DFT results

## ordered W0.6Mo0.4 (Fmmm, orthorhombic), (010) slab, film 4.5 angstroms in thickness
GGA-PBEsol results
mean distance to the nearest neighbour: 2.569 Å
distance between the film's outermost nuclei: 2.139 Å
shortest distance between two atoms: 2.503 Å

## ordered Mg0.5Zn0.5O (R-3m, rhombohedral), (11-20) slab, film 4.6 angstroms in thickness
GGA-PBE results
surface energy: 1.9 J/m²

## NiPtFe2 (Pmmm, orthorhombic)
GGA-PBEsol results
net magnetic moment: 1.6 μB per atom

## Ga3AlN2As2 (P3m1), Mg substituting for Al, 1 in 4
GGA-PBE results
substitution energy: 0.7 eV

## WGe2 (I4/mmm)
MS2 results
density of states within about 0.4 eV of the Fermi level: 0.278 states/eV per atom

## Ga2S3 (R-3, rhombohedral), (11-20) slab, film 6.2 angstroms in thickness
GGA-PBEsol results
remark: doubtful: the cells may differ in a second way, such as a distortion that only some of them made, so their differences needn't come from the stated change
ionization potential: 6.2 eV

## NaSb (P21/c, monoclinic)
GGA-PBEsol results
volume: 29 Å³ per atom
experiment: volume 29.80 Å³/atom (diffraction)

## InGaN2 (Pmc21), (010) surface, 11.7 Å film
GGA-PBE results
ionization potential: 4.9 eV

## β-Sn (I41/amd), (101) surface, 22.7 Å film
PET-OMAD-S (machine-learned potential) results
surface energy: 0.5 J/m²
experiment: Sn (I41/amd): mean surface energy 0.68 J/m² (at the melting point)

## AlGaPSb (P3m1, trigonal), (11-20) slab, film 8.2 angstroms in thickness
DFT-LDA results
remark: doubtful: it includes the strain energy of another functional's geometry
surface energy: 0.6 J/m²

## NiMn2Pt2CoFe2 (C2/m, monoclinic)
MACE-MPA-0 (machine-learned potential) results
bulk modulus: 173 GPa

## tetradymite-type Bi2SeTe2 (R-3m)
RPBE+D3(BJ) results
calculated band gap: 0.3 eV
experiment: band gap 0.3 eV (kawazulite, rhombohedral tetradymite-type, single crystal, 295 K, infrared reflectance with Kramers-Kronig analysis)

## rock-salt SrS (Fm-3m), (110) surface, 12.8 Å film
GGA-PBE results
ionization potential: 4.1 eV

## Ga3In3B2N8 (Cm, monoclinic)
PET-MAD-S 1.6 (machine-learned potential) results
formation energy: -0.3 eV per atom

## ordered Ga0.5Al0.5As (P1, triclinic)
GGA-PBE results
calculated widest gap near the Fermi level: 1.038 eV
calculated gap between filled and empty levels: 1.038 eV

## TiZrBa2O6 (Fm-3m, cubic), neutral zirconium vacancy (V_Zr), 40 atoms per supercell, pure elements as reference
r²SCAN results
formation energy: 16.6 eV

## Sn3SSeTe (P3m1, trigonal), (11-20) slab, film 8.5 angstroms in thickness
HSE results
ionization potential: 4.8 eV

## face-centered cubic Pd, (111) slab, film 4.6 angstroms in thickness
r²SCAN results
remark: doubtful: it includes the strain energy of another functional's geometry
surface energy: 1.5 J/m²
experiment: Pd (fcc, Fm-3m): mean surface energy 2.1 J/m²

## AlGa2In2As5 (R3m, rhombohedral)
SevenNet-l3i5 (machine-learned potential) results
volume: 26 Å³ per atom

## 2H-GaSb, (10-10) slab, film 14.9 angstroms in thickness
HSEsol results
ionization potential: 4.9 eV
experiment: GaSb (F-43m): ionisation energy 4.8 eV (photoemission threshold)

## Al3Ga2InAs6 (Cm, monoclinic)
r²SCAN results
formation energy: -0.5 eV per atom

## Hf5C3N2 (C2/m, monoclinic), oxygen dopant on a carbon site (O_C) (site 1 of 2), 1 of 9 replaced
GGA-PBE results
density of states within about 0.4 eV of the Fermi level: 0.229 states/eV per atom

## Sn3SiGe2C6 (Cm)
GGA-PBE results
static dielectric constant: 13

## InGa3Te4 (P3m1), As substituting for Te (site 1 of 4), 6.25% As
PBE+D3(BJ) results
remark: doubtful: the moment doesn't fit the electron count, so bands are partly filled on this k-mesh
net spin moment of the cell: 0.512 μB
largest spin moment on one atom: 0.030 μB

## Ru2Pt (R32)
r²SCAN results
density of states within about 0.4 eV of the Fermi level: 1.101 states/eV per atom

## AlGaIn3PAs4 (Cm, monoclinic)
r²SCAN results
mean distance from Ga to its 4 nearest neighbours: 2.471 Å
mean distance from In to its 4 nearest neighbours: 2.616 Å

## Lu2O3, film, in (0001) orientation,, t ≈ 12 Å, outermost O atoms replaced with Se
LAK results
electron affinity: 4.8 eV

## ordered In0.5Al0.5P (P3m1, trigonal)
GGA-PBE results
highest zone-centre vibration of the computed cell: 400.8 cm⁻¹

## Fe, film, in (001) orientation,, film thickness ~10 Å
DFT-LDA results
net magnetic moment: 2.5 μB per atom

## PtGeO3 (Cc, monoclinic), (010) slab, film 11.7 angstroms in thickness
GGA-PBEsol results
surface energy: 1.4 J/m²

## CoTiSb (R3m, rhombohedral), neutral antisite cobalt on the antimony sublattice (Co_Sb), biaxially strained by -2% in the (111) plane (ordered-cell indices), supercell of 24 atoms, chemical potentials of the pure elements
SevenNet-l3i5 (machine-learned potential) results
formation energy: 2.5 eV

## Si2CGe (P3m1, trigonal), boron dopant on a carbon site (B_C) (site 2 of 2), 12.5% B doping
DFT-LDA results
density of states within about 0.4 eV of the Fermi level: 0.120 states/eV per atom